| formula | space group | theory | elastic constant C33 [GPa] | elastic constant C44 [GPa] | elastic constant C66 [GPa] | measured |
|---|---|---|---|---|---|---|
| B31 NiSi | - | BEEF-vdW | 222 | 104 | 123 | - |
| scheelite LiLuF4 | - | vdW-DF3-opt2 | 173 | 40.6 | 22.8 | - |
| NbSe3 | P21/m | r2SCAN+D4 | 86.3 | 32.6 | 16.2 | - |
| LiGdF4 | I41/a | optB86b-vdW | 153 | 36.2 | 23.3 | - |
| rutile GeO2 | P42/mnm | rev-vdW-DF2 | 514 | 138 | 238 | C33 = 599.4 GPa (rutile structure, 298 K), C44 = 161.5 GPa (rutile structure, 298 K), C66 = 258.4 GPa (single crystal, ultrasonics) |
| fcc Al | - | SCAN | 111 | 21.9 | 21.9 | C44 = 28.34 GPa (single crystal, 300 K) |
| pyrite-type NiS2 | Pa-3 | BEEF-vdW | 137 | 53.7 | 53.7 | - |
| fcc Rh | - | r2SCAN+D4 | 461 | 203 | 203 | C44 = 184 GPa (single crystal) |
| cubic BaSnO3 | - | PBE0 | 295 | 104 | 104 | - |
| L12 FeNi3 | Pm-3m | OFR2 | 320 | 144 | 144 | C44 = 124 GPa (298 K) |
| alpha-quartz-type GaAsO4 | P3121 | B3LYP | 81.8 | 31.3 | 19.0 | C33 = 103.5 GPa (single crystal, Brillouin spectroscopy), C44 = 30.7 GPa (single crystal, Brillouin spectroscopy), C66 = 19.2 GPa (experiment quoted from Cambon et al.) |
| monticellite (CaMgSiO4) | #62 | r2SCAN+D3 | 238 | 66.0 | 52.6 | - |